Computed values

Calculations on orthorhombic Nb1 Si2 (Cmcm) with DFT-r2SCAN yield an average volume per atom of 15.0 Å³/atom. Experiment gives Nb1 Si2 (P6222) a volume of 14.60 Å³/atom (diffraction). Calculations on orthorhombic N1 O4 Pr1 (Aem2) with r2SCAN+D4 yield a bulk modulus K of 46 GPa. With DFT-r2SCAN, we obtain for beta-FeP4 a mass density of 4.12 g cm⁻³, an energy relative to the most stable decomposition products of -69 meV/atom and an E_coh per atom of 3.99 eV atom⁻¹. As measured, FeP4 (monoclinic, P21/c) has a density of 4.133 g/cm³. With DFT-r2SCAN, we obtain for monoclinic Co2 Si2 U1 (C2/m) an average volume per atom of 14.4 Å³/atom. Calculations on cubic Ga1 Ge1 (F-43m) with DFT-r2SCAN yield a mass density of 5.08 g cm⁻³, an E_coh per atom of 3.18 eV atom⁻¹ and a DOS(EF) of 0.555 per eV per atom. Calculations on trigonal Ge2 Te3 (P-31m) with r2SCAN+rVV10 yield a total magnetic moment per atom of 0.00 μB per atom. Calculations on galena (PbS) with HSE06 with spin-orbit coupling yield a HSE06 direct–fundamental gap difference including SOC of 0.00 eV. With DFT-r2SCAN, we obtain for the (201) surface of Y5Sn4 (Cmce) a work function φ of 3.73 eV. Calculations on Ca3YIn4 (P4/mmm) with DFT-r2SCAN yield a mass density of 4.99 g cm⁻³, an energy relative to the most stable decomposition products of 6 meV/atom, an E_coh per atom of 3.08 eV atom⁻¹ and a DOS(EF) of 0.46 per eV per atom. With r2SCAN+rVV10, we obtain for a (010)-oriented surface of orthorhombic C8 O4 Se2 (Pnnm) a specific surface energy of 0.22 J/m². Calculations on cubic Pt2 Tm1 (Fd-3m) with DFT-r2SCAN (remark: 4f moments left out) yield a total magnetic moment per atom of 0.00 μB per atom. With r2SCAN, Reuss's bound at 300 K, we obtain for monoclinic C1 Hf4 O1 (P21/c) a r2SCAN Reuss-averaged bulk modulus at room temperature of 175.2 GPa. With r2SCAN+rVV10, we obtain for tetragonal Sb1 Sn5 Te4 (I4/m) a surface energy for the energetically favored orientation and termination of 0.35 J/m² and a work function of the most stable termination of the lowest-energy surface of 4.42 eV. With DFT-r2SCAN, we obtain for rhombohedral Cu1 Ge2 Na6 (R-3m) an E_form of -0.10 eV atom⁻¹. With r2SCAN+rVV10, we obtain for a (111)-oriented surface of monoclinic Ca5 Ge2 N6 (C2/c) a specific surface energy of 1.25 J/m². With DFT-r2SCAN, we obtain for rhombohedral S2 Te1 Y4 (R-3m) a mass density of 5.05 g cm⁻³, an energy relative to the most stable decomposition products of 37 meV/atom, an E_coh per atom of 5.25 eV atom⁻¹ and a DOS(EF) of 0.34 per eV per atom.